According to r²SCAN, InAuPdSn (F-43m) has a density of states within about 0.2 eV of the Fermi level of 0.510 states/eV per atom and a mean Fermi velocity of 7.652 10⁵ m/s.
At the PBEsol level, B1 NZr shows a density of states within about 0.2 eV of the Fermi level of 0.324 states/eV per atom, a mean Fermi velocity of 10.42 10⁵ m/s and an energy relative to the P63/mmc structure of -47.77 meV/atom.
According to PBEsol, CdMn4P4S (I4/mmm, no. 139) has a density of states within about 0.2 eV of the Fermi level of 0.643 states/eV per atom, a spin polarisation near the Fermi level of -39.49 % and a largest spin moment on one atom of 2.965 μB.
According to WC, NbSe3Ta (P21/m, no. 11) has a density of states within about 0.2 eV of the Fermi level of 0.446 states/eV per atom.
At the PBE level, HfSi4Zr3 (Pm, no. 6) shows a density of states within about 0.2 eV of the Fermi level of 0.262 states/eV per atom.
At the r²SCAN level, AuGe2SbTe5 (P3m1, no. 156) (+2% biaxial strain in the (0001) plane) shows a density of states within about 0.2 eV of the Fermi level of 0.586 states/eV per atom.
At the PBE+rVV10L level, Nb4PtZn (C2/m, no. 12) shows a density of states within about 0.2 eV of the Fermi level of 0.857 states/eV per atom.
At the r2SCAN+D3(BJ)+SOC level, S2Se4Ti3 (P-3m1, no. 164) shows a density of states within about 0.2 eV of the Fermi level of 0.222 states/eV per atom.
At the r²SCAN level, AuPd3Sn4 (C2/m, no. 12) (on the lattice of AuCu3Sn4) shows a density of states within about 0.2 eV of the Fermi level of 0.371 states/eV per atom.
At the BLYP level, δ′-NbN (P63/mmc) (started as NiAs type) shows a density of states within about 0.2 eV of the Fermi level of 0.340 states/eV per atom, a mean Fermi velocity of 4.211 10⁵ m/s and an energy relative to the rocksalt structure of -49.76 meV/atom.
According to PBE, B8FeMn (P2/m, no. 10) (+2.25% shear strain between [100] and [010]) has a density of states within about 0.2 eV of the Fermi level of 0.193 states/eV per atom, a spin polarisation near the Fermi level of -11.59 %, a largest spin moment on one atom of 0.505 μB, an energy relative to the unstrained cell of 2.400 meV/atom and a shear stress of 4.708 GPa.
At the PBEsol level, IrRhAl2 (P4/mmm) (+2% biaxial strain in the (001) plane, other dimensions held) shows a density of states within about 0.2 eV of the Fermi level of 0.301 states/eV per atom, a mean Fermi velocity of 4.264 10⁵ m/s, an energy relative to the unstrained cell of 16.16 meV/atom and a mean in-plane stress, positive in tension of 9.484 GPa.
According to PBE, C4Mo3W (Pmm2, no. 25) has a density of states within about 0.2 eV of the Fermi level of 0.206 states/eV per atom.
At the PW91 level, C3Pb2Si3Sn2 (P3m1, no. 156) shows a density of states within about 0.2 eV of the Fermi level of 0.324 states/eV per atom.
When unstrained Fe3Ga (Fm-3m) is measured, the ordered moment is 2.5 μB (for Fe). At the PBEsol level, D03 Fe3Ga (Fm-3m) (on the lattice of Fe3Si) shows a density of states within about 0.2 eV of the Fermi level of 0.810 states/eV per atom, a mean Fermi velocity of 2.500 10⁵ m/s, a spin polarisation near the Fermi level of -24.00 % and a largest spin moment on one atom of 2.315 μB.
According to PBEsol, Au3BiIn (P2/m, no. 10) (-1% biaxial strain in the (001) plane) (remark: doubtful: the k-mesh, or the interpolation on it, may be too coarse) has a density of states within about 0.2 eV of the Fermi level of 0.328 states/eV per atom.
At the PBEsol level, Co2Mn (P-3m1, no. 164) (+2% uniaxial strain along [1-100], other dimensions held) shows a density of states within about 0.2 eV of the Fermi level of 1.605 states/eV per atom, a mean Fermi velocity of 2.752 10⁵ m/s, an energy relative to the unstrained cell of 6.560 meV/atom and a uniaxial stress, positive in tension of 10.36 GPa.
At the PBE+SOC level, GeSn (F-43m, no. 216) (+2.25% shear strain between [110] and [001]) shows a density of states within about 0.2 eV of the Fermi level of 0.060 states/eV per atom.
At the PBEsol level, a sheet of HfVS2Se2 shows a density of states within about 0.2 eV of the Fermi level of 0.458 states/eV per atom, a spin polarisation near the Fermi level of 64.90 % and a largest spin moment on one atom of 1.018 μB.
According to PBEsol, Se2Ti (P42/nmc, no. 137) (on the lattice of ZrSe2) (remark: doubtful) has a density of states within about 0.2 eV of the Fermi level of 0.310 states/eV per atom.
According to r2SCAN+SOC, C2MoSi (P3m1, no. 156) (remark: doubtful: the average over energy may be far from the value at the Fermi level itself, and can even change the other way) has a density of states within about 0.2 eV of the Fermi level of 0.284 states/eV per atom.
According to PBEsol, Ge2PdPt3Si2 (Pm, no. 6) has a density of states within about 0.2 eV of the Fermi level of 0.255 states/eV per atom.
At the AM05 level, SiTi (Cmmm, no. 65) (-0.8% biaxial strain in the (010) plane) shows a density of states within about 0.2 eV of the Fermi level of 0.545 states/eV per atom, an energy relative to the unstrained cell of 1.809 meV/atom and a mean in-plane stress, positive in tension of -2.082 GPa.
At the PBE level, AsGePZn (R3m, no. 160) shows a density of states within about 0.2 eV of the Fermi level of 0.223 states/eV per atom and a mean Fermi velocity of 4.319 10⁵ m/s.